{"compound": "alpha-B6O", "method": "vdW-DF3-opt2", "unit-cell parameter a [Å]": 5.377, "unit-cell parameter c [Å]": 12.263, "measured": "a = 5.385, c = 12.32 Å (rhombohedral, alpha-boron related, hexagonal setting, powder X-ray diffraction)"}
{"compound": "Au2Lu", "space_group": "I4/mmm, tetragonal", "method": "optB86b-vdW", "unit-cell parameter a [Å]": 3.643, "unit-cell parameter c [Å]": 8.910, "measured": "a = 3.623, c = 8.875 Å (MoSi2 type)"}
{"compound": "orthorhombic SrH2", "method": "RPBE", "unit-cell parameter a [Å]": 6.472, "b [Å]": 3.917, "unit-cell parameter c [Å]": 7.396, "measured": "a = 6.361, b = 3.857, c = 7.303 Å (293 K, diffraction, on the paper's own axes)"}
{"compound": "Sc5Ge3", "space_group": "P63/mcm", "method": "rVV10", "unit-cell parameter a [Å]": 7.983, "unit-cell parameter c [Å]": 5.912, "measured": "a = 7.94, c = 5.88 Å (hexagonal)"}
{"compound": "Cd4As2Br3", "space_group": "Pa-3, cubic", "method": "LAK", "unit-cell parameter a [Å]": 12.992, "measured": "a = 12.625 Å (150 K, diffraction)"}
{"compound": "AlRe2", "space_group": "I4/mmm, tetragonal", "method": "MS2", "unit-cell parameter a [Å]": 2.968, "unit-cell parameter c [Å]": 9.557, "measured": "a = 2.98, c = 9.58 Å (powder)"}
{"compound": "hexagonal Laves phase Os2La", "method": "rev-vdW-DF2", "unit-cell parameter a [Å]": 5.351, "unit-cell parameter c [Å]": 9.231, "measured": "a = 5.419, c = 9.083 Å (MgZn2 type (C14))"}
{"compound": "zinc-blende CuF", "method": "r2SCAN", "unit-cell parameter a [Å]": 4.787}
{"compound": "B20 ReSi", "method": "HSE06", "unit-cell parameter a [Å]": 4.754, "measured": "a = 4.775 Å (powder)"}
{"compound": "tetragonal U3Si", "method": "LAK", "unit-cell parameter a [Å]": 6.287, "unit-cell parameter c [Å]": 8.731, "measured": "a = 6.03, c = 8.696 Å (δ, phase stable below 765 C)"}
{"compound": "defect chalcopyrite In2HgTe4", "space_group": "I-4, tetragonal", "method": "rVV10", "unit-cell parameter a [Å]": 6.371, "unit-cell parameter c [Å]": 12.689, "measured": "a = 6.186, c = 12.37 Å (defect chalcopyrite, 298 K, structure assignment uncertain)"}
{"compound": "CeIr2", "space_group": "Fd-3m", "method": "LDA", "unit-cell parameter a [Å]": 7.482, "measured": "a = 7.571 Å (C15 Cu2Mg type)"}